Simulation summary

- tetragonal Rh9CrV2 (P4/mmm): r2SCAN meta-GGA formation enthalpy -0.32 eV per atom
- tetragonal PtRu4V5 (P4/mmm), constrained to the V5Ru4Co lattice: r2SCAN meta-GGA net magnetization 0.56 Bohr magnetons per atom
- tetragonal Sr2SnO4 (strontium orthostannate) (P42/ncm), uniaxially strained by +0.5% along [001]: PBEsol0 calculated lowest direct bandgap 5.229 eV, median photon energy of the optical transitions 11.34 eV; vs experiment: unstrained Sr2SnO4 (Cmce): optical gap = 4.6 eV (roughly, at an unstated temperature, by optical absorption)
- tetragonal Bi4Sr4K2RbCs (I4mm), (001) plane strained biaxially by -0.8%: GLLB-SC calculated lowest direct bandgap 2.221 eV
- tetragonal Bi2LaO4I (P4/mmm): GW (G₀W₀@r²SCAN) calculated lowest direct bandgap 2.872 eV
- tetragonal LiFeO2 (lithium iron(III) oxide) (I41/amd): r2SCAN meta-GGA density of states within about 0.2 eV of the Fermi energy 0.190 states/eV per atom, spin polarization around the Fermi energy -5.23 %, highest spin magnetic moment among all atomic sites 4.078 μ_B; vs experiment: ordered moment = 4.5 μB (tetragonal, for Fe, 77 K)
- rhombohedral PdSe (palladium(II) selenide) (R-3m), constrained to the PtSe lattice: rVV10 single-crystal elastic constant C13 38.46 GPa, single-crystal elastic constant C33 60.38 GPa, single-crystal elastic constant C44 13.19 GPa, Hill-averaged Poisson ratio 0.374
- orthorhombic KAsS3 (Immm): mBJ calculated band gap 2.33 eV
- monoclinic SnCu4Pt3 (C2/m): PET-OMat-S (machine-learned potential) bulk modulus K 163 GPa
- tetragonal Zn2Mg2SeTe3 (P-4m2): r2SCAN meta-GGA directional harmonic mean hole mass ⟨1/m_h*⟩⁻¹ 0.375 mₑ, median photon energy of the optical transitions 5.372 eV
- monoclinic BiPt2PdTe (P21/m): DFT (PBEsol) (remark: doubtful: the cells may differ in a second way, such as a distortion that only some of them made, so their differences needn't come from the stated change) density of states within about 0.2 eV of the Fermi energy 0.547 states/eV per atom
- hexagonal LuPo (lutetium polonide) (P63/mmc): WC lowest ω_opt(Γ) (< 0 if imaginary) 72.75 cm⁻¹